Computed values

SOGGA run on Mg3InGaO6 (R3m) finished: mean electron effective mass = 0.28 m_e
LDA run on Rh3P3ICl5 (P31m) finished: mean electron effective mass = 0.41 m_e
r2SCAN run on Cs2CaO2 (P-3m1) finished: mean electron effective mass = 0.54 m_e
PBEsol run on Li2Sr2PBi (P-6m2) finished: mean electron effective mass = 0.38 m_e
rVV10 run on Hf2ZrS2Se4 (C2/m) (remark: doubtful) finished: mean electron effective mass = 0.52 m_e
WC run on Ba2SF2 (P-3m1) finished: mean electron effective mass = 0.78 m_e
revTPSS run on RbPbSbBr6 (P312) finished: mean electron effective mass = 0.70 m_e
r2SCAN+SOC run on Cs2ZnSnTe4 (I-42m) finished: mean electron effective mass = 0.45 m_e
SOGGA run on Ba3Se2Te (P-3m1) finished: mean electron effective mass = 0.37 m_e
r2SCAN run on ScGa2AlN4 (Pmm2) finished: mean electron effective mass = 0.29 m_e
PBEsol run on ScGaN2 (R-3m) finished: mean electron effective mass = 0.34 m_e
r2SCAN run on CuAu-ordered CuInS2 (P-4m2) finished: mean electron effective mass = 0.08 m_e; vs lab value: CuInS2 (I-42d): electron mass 0.16 m_e
vdW-DF2 run on Sn2GeSi7 (R3m) (remark: doubtful: the gap is so narrow that the bands may be inverted) finished: mean electron effective mass = 0.18 m_e
optB88-vdW run on ScAl5N6 (P3m1) finished: mean electron effective mass = 1.00 m_e
r2SCAN+D4 run on Bi4SeTe5 (C2/m) finished: mean electron effective mass = 0.12 m_e
LDA run on ScCu3In2O6 (P-3m1) finished: mean electron effective mass = 0.49 m_e
PBEsol run on AgBSe2 (I-42d) finished: mean electron effective mass = 0.37 m_e
rev-vdW-DF2 run on MgCdZn2S4 (I-4) finished: mean electron effective mass = 0.18 m_e
HSE06 run on In2MnMgF6 (Fm-3m) finished: mean electron effective mass = 0.43 m_e
PBEsol+U run on Li4AuNI2 (Immm) (remark: doubtful) finished: mean electron effective mass = 0.26 m_e
BEEF-vdW run on NiAl2S4 (C2/m) finished: mean electron effective mass = 1.49 m_e
PBEsol run on Li2ScGaSe4 (I-4) finished: mean electron effective mass = 0.71 m_e
rVV10 run on MgSb2F12 (P-1) finished: mean electron effective mass = 0.79 m_e
PBEsol run on K5AuI4 (I4/mmm) finished: mean electron effective mass = 0.64 m_e